With GGA-PBEsol, we obtain for SrHfF6 (R-3) (remark: doubtful) a directionally averaged hole effective mass (harmonic mean) of 6.136 m_e.
Calculations on BaCaLi2Bi4 (Imma) with r²SCAN (remark: doubtful) yield an average DOS within approximately ±0.4 eV of the Fermi level of 0.602 states/eV per atom.
Calculations on zinc silicon nitride (P-6m2) with PET-MAD-S 1.6 (machine-learned potential) (remark: doubtful: it includes the strain energy of another functional's geometry) yield a heat of formation of 0.32 eV atom⁻¹.
With GGA-PBEsol, we obtain for Co5NiSi6 (C2/m) a cell volume per atom of 10.5 Å³/atom.
With r²SCAN, we obtain for Ta5WMn4 (P4/mmm) (external pressure of 3 GPa) an average DOS within approximately ±0.2 eV of the Fermi level of 0.462 states/eV per atom.
Calculations on Hg2PoTe (P4/mmm) (+3% uniaxial strain along [110]) with PET-MAD-S 1.6 (machine-learned potential) yield a frequency of the lowest Γ-point optical mode (negative values denote imaginary frequencies) of 20.38 cm-1.
Calculations on S (P3221) with PBEsol+SOC yield a calculated band gap of 1.94 eV. As measured, S (Fddd) has a band gap of 2.65 eV (direct).
With PET-OMat-S (machine-learned potential), we obtain for CoNi2 (C2/m) (remark: without LO-TO splitting) a highest phonon wavenumber at q = 0 (without LO–TO splitting) of 276 cm-1.
Calculations on TaMoCo5Cu (P4/mmm) with MACE-MPA-0 (machine-learned potential) yield a cell volume per atom of 12.0 Å³/atom.
With WC, we obtain for LiCoN (Pmn21) ((010) in-plane biaxial strain of +1.5%) an average DOS within approximately ±0.2 eV of the Fermi level of 0.520 states/eV per atom.
Calculations on WTiMo2O8 (Cm) with GGA-PBEsol yield a heat of formation of -2.21 eV atom⁻¹.
With vdW-DF-C09, we obtain for chalcopyrite zinc germanium arsenide (I-42d) (external pressure of 2 GPa) (remark: doubtful: the gap is so narrow that the bands may be crossed or inverted) a calculated band gap of 0.12 eV. When ZnGeAs2 (I-42d) at ambient pressure is measured, the band gap is 1.15 eV.
Calculations on rocksaline MgMoN2 ((0001) in-plane biaxial strain of +1.5%) with GGA-PBEsol yield a cell volume per atom of 9.8 Å³/atom. Experiment gives unstrained MgMoN2 (P63/mmc) a volume of 9.68 Å³/atom (298 K, diffraction).
Calculations on ErAgTe2 (P-421m) (external pressure of 4 GPa) with mBEEF yield a magnetization M of 0.74 μB/atom.
With SevenNet-0 (machine-learned potential), we obtain for Cr10FeCo (I4/mmm) a C44 of 4.44 GPa and a ν (Hill average) of 0.456.
Calculations on Ti3Pb (Cmcm) with PET-OMat-S (machine-learned potential) yield a cell volume per atom of 18.7 Å³/atom.